DFT results

We ran LAK on LiBaP in P6₃/mmc, hexagonal and found that its theoretical density is 3.72 g/cm3 and its signed distance to the hull of all other phases (positive above) is -44 meV per atom.
We ran DFT-PBE on TaReB₃ in Cmcm, orthorhombic and found that its shear modulus is 192 GPa and its modulus of elasticity is 479 GPa.
When FeCrF₆ in Fm3̄m, cubic is calculated with r²SCAN+U, the formation energy per atom is -2.81 eV atom⁻¹.
When TlMnRhSe₃ in Cmcm, orthorhombic is calculated with DFT-r2SCAN, the formation energy per atom is -0.58 eV atom⁻¹.
When TaBS in R3̄m, rhombohedral is calculated with r²SCAN+rVV10, the magnetic moment is 0.00 Bohr magnetons per atom.
When CoMn₂F₆ in C2/m, monoclinic (transition: Curie) is calculated with r²SCAN+U fit to orders, the Weiss constant from a fit to ordered spin states is -63 K.
We ran r²SCANh on AlSbTe in I-4m2 and found that its mean atomic volume is 44.0 Å³/atom.
We ran DFT-r2SCAN on SrPt₃Be₂ in P6/mmm, hexagonal and found that its magnetic moment is 0.00 Bohr magnetons per atom.
We ran r²SCAN+D4 on LiNb₃O₆ in Immm, orthorhombic and found that its theoretical density is 5.42 g/cm3 and its density of states at the Fermi level is 0.142 per eV per atom.
When La₅Ni₂Sn in I4/mcm, tetragonal is calculated with DFT-r2SCAN (remark: the magnetic order is undecided), the energy change from FM to the most stable non-FM ordering is 3 meV per magnetic atom.
We ran r²SCAN+U on Fe₃Ga₃O₈ in C2/m, monoclinic and found that its theoretical density is 5.69 g/cm3 and its signed distance to the hull of all other phases (positive above) is 14 meV per atom.
We ran r²SCAN+U on Na₂Ac₂V₃O₁₀ in I4mm, tetragonal (remark: the magnetic order is undecided) and found that its magnetic moment is 0.00 Bohr magnetons per atom.
When Th2Ru3Ir3B4 in Cmmm is calculated with DFT-r2SCAN, the formation energy per atom is -0.69 eV atom⁻¹.
We ran r²SCAN+rVV10 on potassium tetraoxorhenate(VII) in Cmcm, orthorhombic and found that its calculated band gap E_g is 4.66 eV.
We ran self-consistent phonons (a learned potential corrected by PBEsol, on DFT's structure as the potential relaxed it when warm) on beta-dimagnesium diphosphate in C2/m, monoclinic (temperature: 300) and found that its minimum static SCPH frequency in the superlattice at 300 K with a PBEsol-corrected potential is 25 cm^-1, its lowest static phonon frequency among modes that double the unit cell at 300 K from SCPH using a potential corrected to PBEsol is 30 cm^-1, its static frequency of the lowest zone-centre optic mode at 300 K from SCPH using a potential corrected to PBEsol is 75 cm^-1, its static frequency of the lowest zone-center optical phonon, if polar, at 300 K (SCPH, PBEsol-corrected potential) is 75 cm^-1, its degree of anharmonicity at 300 K with zero-point vibrations included, from SCPH using a PBEsol-corrected machine-learning potential is 0.22 and its V(300 K) from SCPH with a PBEsol-corrected MLIP is 10.85 Å³/atom. Measurements on Mg2P2O7 (C2/m) find a volume of 10.69 Å³/atom (diffraction).
We ran DFT-r2SCAN on NbCrSi in P6̄2m, hexagonal (non-spin-polarized) and found that its shear modulus is 126 GPa and its modulus of elasticity is 318 GPa.
We ran DFT-PBE on wurtzite lanthanum mononitride in P6₃mc, hexagonal and found that its theoretical density is 5.74 g/cm3 and its crystal binding energy relative to isolated atoms is 6.04 eV atom⁻¹. As measured, LaN (Fm-3m) has a cohesive energy of 1205 kJ/mol (heats of formation). As measured, LaN (cubic, Fm-3m) has a density of 6.73 g/cm³ (298 K).
We ran DFT-HSE06 on K₂TiS₃ in C2/c, monoclinic and found that its calculated minimum direct energy gap is 2.18 eV.
We ran r²SCAN+U on TlMnO(PO₄) in Pnma, orthorhombic and found that its mean atomic volume is 13.7 Å³/atom.
We ran DFT-HSE06 on RbAgSe in Cmcm, orthorhombic and found that its calculated minimum direct energy gap is 3.05 eV.
When BiZnO2Cl in P4mm is calculated with HSE06+D3, the mean atomic volume is 17.3 Å³/atom.
When BaSrF₄ in Pnma, orthorhombic is calculated with a learned potential, which relaxed it where DFT didn't, the equilibrium volume predicted by a machine-learned interatomic potential is 16.23 Å³/atom, the formation energy from geometry optimization with a machine learning interatomic potential alone is -4.170 eV atom⁻¹ and the distance to the convex hull for the structure optimised solely with a machine-learnt potential is 62 meV per atom.
We ran DFT-r2SCAN on Al₂SiS in I4̄2d, tetragonal and found that its calculated band gap E_g is 1.42 eV.
When La2UO6 in P-3m1 is calculated with DFT-r2SCAN, the theoretical density is 7.82 g/cm3, the signed distance to the hull of all other phases (positive above) is -65 meV per atom and the crystal binding energy relative to isolated atoms is 7.05 eV atom⁻¹.
We ran DFT-r2SCAN on Ti2CAs in P63/mmc and found that its theoretical density is 5.72 g/cm3, its signed distance to the hull of all other phases (positive above) is 10 meV per atom, its crystal binding energy relative to isolated atoms is 5.97 eV atom⁻¹ and its density of states at the Fermi level is 0.64 per eV per atom.
We ran DFT-r2SCAN on MgCoO₃ in R3̄, rhombohedral and found that its magnetic moment is 0.00 Bohr magnetons per atom.
We ran an optimally tuned hybrid with spin-orbit coupling on scheelite-type lutetium lithium fluoride and found that its calculated band gap E_g is 13.31 eV. As measured, it has a band gap of 10.4 eV (scheelite, single crystal).
We ran DFT-r2SCAN on Na₃LaO₂(O₂) in P6₃/mmc, hexagonal and found that its magnetic moment is 0.00 Bohr magnetons per atom.
When Ni₃CuAs₂Se₂ in P3̄m1, trigonal is calculated with DFT-r2SCAN, the magnetic moment is 0.00 Bohr magnetons per atom.
When IrAsSe in P2₁3, cubic is calculated with DFT-PBE, the theoretical density is 10.58 g/cm3 and the crystal binding energy relative to isolated atoms is 4.81 eV atom⁻¹. In the lab, IrAsSe (pyrite type, Pa-3) shows a density of 10.97 g/cm³ (298 K, X-ray density).
When KF in Fm-3m is calculated with r²SCAN+rVV10, the bulk modulus K is 38 GPa. Measurements on it find a bulk modulus of 31.6 GPa (NaCl structure, 298 K, from single-crystal elastic constants).
When LiLuS₂ in R3̄m, rhombohedral is calculated with DFT-PBEsol, the thermal pressure coefficient at 300 K (PBEsol) is 3.26 MPa/K.